Compound, Space group, System, Functional, Remark, Volume [Å³/atom], lab value
4H-zinc monosulfide, No. 186, -, PBEsol+D3, -, 18.7, "volume = 19.81 Å³/atom (4-layer polytype, diffraction)"
TiRuSi, No. 189, -, PET-MAD-S 1.6 (machine-learned potential), -, 14.2, TiRuSi (Ima2): volume = 14.16 Å³/atom (diffraction)
Ba2GaNbO6, No. 225, -, DFT-PBEsol, -, 12.9, -
Zr2AuGa3, No. 166, -1.2% (11-20) biaxial strain, DFT-PBEsol, -, 16.8, -
Ag2CuSn, No. 225, -, DFT (LDA), -, 16.4, -
WMo2Al8, No. 12, -, PET-MAD-S 1.6 (machine-learned potential), -, 14.9, -
Mo3GeSi5, I4mm, +1% biaxial strain in the (110) plane, optPBE-vdW, -, 14.3, -
Ga4TeSe5, C2, -, DFT-r2SCAN, -, 22.6, -
Ta3Cr3Ge2, No. 155, -, DFT-PBEsol, -, 14.3, -
Hg7S2Te5, No. 160, -, Stillinger-Weber (force field), -, 31.0, -
ordered NiCd0.5Zn0.5Se2, No. 121, -, DFT-PBEsol, -, 21.3, -
Fe4Co4PtNi, No. 38, under uniaxial strain of -3% in the [001] direction, SevenNet-l3i5 (machine-learned potential), -, 11.5, -
Sr2RhH5, No. 107, -, DFT (LDA), -, 12.9, -
Ga6P2AsSb3, P3m1, -, DFT-HSE06, -, 24.8, -
ScCr4C4, No. 87, -, SevenNet-0 (machine-learned potential), -, 10.2, -
BaCu2O2, I41/amd, -, CHGNet 0.3.0 (machine-learned potential), -, 16.9, volume = 16.48 Å³/atom (diffraction)
MnV5Cr2, No. 139, -, r²SCAN+rVV10, "doubtful: a missing or small moment may come from starting with too little spin, or none", 12.2, -
MnTaNb, No. 156, -, MACE-MPA-0 (machine-learned potential), -, 15.5, -
HfNbCoSi2, No. 12, -, PET-OMat-S (machine-learned potential), -, 14.9, -
AgZn2GaO4, No. 121, pressure: 8 GPa, DFT-HSE06, -, 12.1, -
Mo2ZrSe5Te, No. 156, -, rev-vdW-DF2, -, 22.2, -
C6H6GaIO2, No. 2, -, r²SCAN+D3(BJ), -, 12.4, -
C4H10NO5Re, Pca21, at 0.5 GPa, rVV10, -, 9.0, "C4H10NO5Re (Pca21) at ambient pressure: volume = 9.40 Å³/atom (100 K, diffraction)"
Hf5Ga2C3, No. 166, -0.8% (10-10) biaxial strain, DFT-PBEsol, -, 15.0, -